DFT results

| Crystal | Space group | System | Functional | Remark | Result | measured |
|---|---|---|---|---|---|---|
| LiAlSiGeO6 | P2 | - | LAK | - | hole effective mass (harmonic mean over directions) 2.466 m_e | - |
| Sr2NiO3Br | P4/nmm | on the lattice of Sr2NiO3Cl | hybrid DFT (HSE06) | - | average DOS within approximately ±0.4 eV of the Fermi level 0.126 states/eV per atom; near-EF spin polarization 74.89 %; largest on-site spin moment 1.029 μB | - |
| 2H delafossite cuprous chromite | - | +1.5% biaxial strain in the (0001) plane | DFT (PBEsol) | - | lattice parameter along the a axis 3.009 Å; lattice constant c 11.21 Å; volumetric mass density 5.575 g/cm³; average nearest-neighbor distance 1.871 Å; smallest first-neighbour distance of chromium 1.990 Å; largest Cr–ligand distance in the first coordination shell 1.990 Å | unstrained CuCrO2 (P63/mmc): a = 2.974, c = 11.4 Å (diffraction) |
| Ta8NbV5 intermetallic | Pm | -3% uniaxial strain along [100] | DFT (PBEsol) | - | volume per atom 15.9 Å³/atom | - |
| rutile SnO2 | P42/mnm | - | TASK | - | conduction-band effective mass 0.25 m_e | electron mass 0.3 m_e (density-of-states) |
| TaMoCN | P3m1 | +1% biaxial strain in the (0001) plane, other dimensions held | DFT (r2SCAN) | - | average nearest-neighbor distance 2.212 Å; smallest first-neighbour distance of nitrogen 2.184 Å; largest N–ligand distance in the first coordination shell 2.272 Å | - |
| CO2 (carbon dioxide) | P42/mnm | at 4 GPa | HSE06+D3 | - | volume per atom 11.8 Å³/atom | CO2 (Pa-3) at ambient pressure: volume 14.82 Å³/atom (150 K, diffraction) |
| tungsten tin sulfide (WSnS4) | Cm | - | vdW-DF3-opt2 | doubtful: it includes the strain energy of another functional's geometry | formation enthalpy -0.45 eV atom⁻¹ | - |
| niobium molybdenum telluride (Nb2MoTe6) | C2/m | +1% biaxial strain in the (100) plane, other dimensions held | rev-vdW-DF2 | doubtful | average DOS within approximately ±0.2 eV of the Fermi level 0.354 states/eV per atom | - |
| Mo2CrSi6 | C222 | - | TPSS | doubtful: it includes the strain energy of another functional's geometry | formation enthalpy -0.48 eV atom⁻¹ | - |
| antifluorite rubidium oxide | - | - | evGW@r²SCAN | - | computed bandgap energy 3.53 eV | - |
| CuZr | Pm-3m | +4.5% uniaxial strain along [111] | MACE-MPA-0 (machine-learned potential) | - | wavenumber of the lowest-lying optical phonon at the Brillouin zone centre (negative if imaginary) 102.3 cm-1 | - |
| Hf3FeRh2 intermetallic | P4/mmm | - | DFT (r2SCAN) | doubtful | volume per atom 16.9 Å³/atom | - |
| SrNa2SiTe4 | I222 | - | SOGGA | - | volume per atom 32.4 Å³/atom | - |
| Mg2ScAs2 | P-3m1 | -3% biaxial strain in the (10-10) plane | HSE06+D3(BJ) | - | volume per atom 19.0 Å³/atom | - |
| Zr2CrMnCo2 intermetallic | Cmcm | +3% biaxial strain in the (100) plane, other dimensions held | DFT (PBEsol) | doubtful | magnetic moment 0.12 μB/atom | - |
| NdNi4Cu intermetallic | Cmmm | +0.75% biaxial strain in the (001) plane | DFT (PBEsol) | doubtful: the run may have ended in a false, metastable or unconverged electronic or spin state | magnetic moment 0.42 μB/atom | - |
| 8H-SiC | P63mc | -0.8% biaxial strain in the (11-20) plane | DFT (r2SCAN) | - | volume per atom 10.2 Å³/atom | unstrained SiC (8-layer polytype, P63mc): volume 10.34 Å³/atom (diffraction) |
| KYSiSe2S2 | P21 | - | DFT (PBEsol) | - | formation enthalpy -1.34 eV atom⁻¹ | - |
| tantalum tin germanide (Ta3SnGe5) | C2 | - | DFT (r2SCAN) | - | computed bandgap energy 0.00 eV | - |
| zinc indium arsenide (Zn2InAs2) | I4/mmm | - | hybrid DFT (HSE06) | - | average DOS within approximately ±0.2 eV of the Fermi level 0.293 states/eV per atom | - |
| HfGeSeTe3 | Cmc21 | - | rev-vdW-DF2 | - | computed bandgap energy 0.35 eV | - |
| VTe (vanadium monotelluride) | Cmcm | - | DFT (PBEsol) | - | lattice parameter along the a axis 4.206 Å; cell length b 7.225 Å; lattice constant c 5.452 Å; volumetric mass density 7.158 g/cm³; average nearest-neighbor distance 2.750 Å; smallest first-neighbour distance of vanadium 2.726 Å | - |
| Mn2N (dimanganese nitride) | P-31m | - | DFT (r2SCAN) | - | magnetic moment 1.67 μB/atom | - |